Calculated properties

[r²SCAN+rVV10] trigonal Mo3Hg3Te2Se4 [P321, no. 150], spin-restricted: ΔH_f = -0.42 eV/atom
[r2SCAN meta-GGA] B3N [P-4m2]: atomic volume = 6.7 Å³/atom
[r²SCAN+rVV10, from the Fermi surface] monoclinic LaCI [C2/m, no. 12]: average unscreened plasma frequency = 2.43 eV
[r2SCAN meta-GGA] tetragonal AlAg2BS4 [I-42m, no. 121]: ΔH_f = -0.55 eV/atom
[HSE06 with spin-orbit coupling] ScBi3 [R-3m]: HSE06 band gap including spin–orbit coupling = 0.00 eV
[r²SCAN, of the electrons alone, at long wavelengths] monoclinic Al2O6C4 [C2/m, no. 12]: Δn = 0.386, real part of the refractive index = 1.742
[r²SCAN+rVV10] trigonal MgGe2As2Se2 [P-3m1, no. 164]: ΔH_f = -0.48 eV/atom
[r²SCAN+D4] monoclinic YTeBr [P21/m, no. 11]: electron band mass = 0.68 m_0
[r2SCAN meta-GGA] tetragonal In2Pd3Nb [P4/mmm, no. 123]: volumetric mass density = 10.46 g cm⁻³, decomposition energy ΔE_d (compound minus competing phases) = 75 meV atom⁻¹, cohesive energy = 4.35 eV/atom, density of states at the Fermi energy = 0.56 per eV per atom
[DFT (PBEsol)] triclinic SnSiF6 [P1, no. 1]: static dielectric constant ε_0 = 20.8
[r2SCAN meta-GGA] RbSb(PF6)F3 [R3m]: volumetric mass density = 3.01 g cm⁻³, decomposition energy ΔE_d (compound minus competing phases) = 41 meV atom⁻¹, cohesive energy = 4.02 eV/atom
[HSE06, on the structure from r²SCAN+rVV10] PbCuSeF [P4/nmm]: optical dielectric constant ε_∞ calculated with HSE06 = 8.28
[r2SCAN meta-GGA] hexagonal Na2Nb2P6O21 [P63/m, no. 176] (remark: without LO-TO splitting): highest optical phonon frequency at Γ = 1331 cm^-1
[PBEsol, with the gap widened to HSE06's] hexagonal YHSe [P-6m2, no. 187], carriers: holes: ion-clamped dielectric constant (E_g increased to the HSE06 value) = 7.9, static dielectric constant with the band gap corrected to the HSE06 value = 13.9
[DFT (PBEsol)] CaNiAs [P63/mmc]: volumetric mass density = 5.10 g cm⁻³, density of states at the Fermi energy = 0.87 per eV per atom
[r²SCAN+rVV10] alpha-gold monoselenide: atomic volume = 23.5 Å³/atom; vs lab value: volume 23.11 Å³/atom (diffraction)
[r2SCAN meta-GGA] rhombohedral WAsSe [R-3m, no. 166] (remark: without LO-TO splitting): highest optical phonon frequency at Γ = 351 cm^-1
[HSE06 hybrid DFT] orthorhombic TiGe2O6 [Cmmm, no. 65]: theoretical smallest direct band-gap energy E_g,dir = 3.02 eV
[r²SCAN+rVV10] monoclinic SnI2 (stannous iodide) [C2/m, no. 12]: volumetric mass density = 5.38 g cm⁻³, decomposition energy ΔE_d (compound minus competing phases) = -182 meV atom⁻¹, cohesive energy = 2.64 eV/atom; vs lab value: density 5.3 g/cm³, cohesive energy 2.27 eV per atom (heats of formation)
[HSE06 hybrid DFT] rhombohedral InNaSeS [R3m, no. 160]: ΔH_f = -0.95 eV/atom
[r2SCAN meta-GGA] monoclinic WOBr3 (tungsten(V) oxytribromide) [C2/m, no. 12]: magnetic moment per atom = 0.00 μB per atom
[HSE06 hybrid DFT] cubic Tl2HfCl6 (thallium hexachlorohafnate) [Fm-3m, no. 225]: theoretical VBM–CBM gap = 5.01 eV
[r²SCAN+rVV10] cubic HfS2 (hafnium(IV) sulfide) [Fd-3m, no. 227] (remark: without LO-TO splitting): highest optical phonon frequency at Γ = 339 cm^-1; vs lab value: HfS2 (P-3m1): highest zone-centre phonon 336 cm⁻¹ (single crystal, Raman scattering)
[r²SCAN+rVV10] PdP4S5 [Pbca]: volumetric mass density = 2.61 g cm⁻³, decomposition energy ΔE_d (compound minus competing phases) = 44 meV atom⁻¹, cohesive energy = 3.66 eV/atom